Simulation summary

compound; space group; system; functional; result; experiment
TbCuIn; P-62m; -; GGA-PBEsol; "lattice constant a 7.353 Å; lattice constant c 3.927 Å; density 9.137 g/cm³; mean distance to the nearest neighbour 2.810 Å; shortest distance from In to its first shell of neighbours 2.703 Å; longest distance from In to its first shell of neighbours 3.298 Å"; -
LiNbO3-type ZnTiO3; R3c; -; GGA-PBEsol; "lattice constant a 5.078 Å; lattice constant c 13.73 Å; density 5.239 g/cm³; mean distance to the nearest neighbour 1.892 Å"; "a = 5.095, c = 13.718 Å (powder X-ray diffraction); ZnTiO3 (R-3): density = 5.12 g/cm³ (298 K)"
Co6Hg3Al2; P63/mcm; -; GGA-PBE; "lattice constant a 6.648 Å; lattice constant c 8.626 Å"; -
AlB2N3; Cm; ε_biax = -2.4% in the (001) plane; rev-vdW-DF2; "lattice constant a 4.531 Å; lattice constant b 7.750 Å; lattice constant c 3.185 Å; density 2.853 g/cm³; mean distance to the nearest neighbour 1.502 Å; shortest distance from Al to its first shell of neighbours 1.819 Å"; -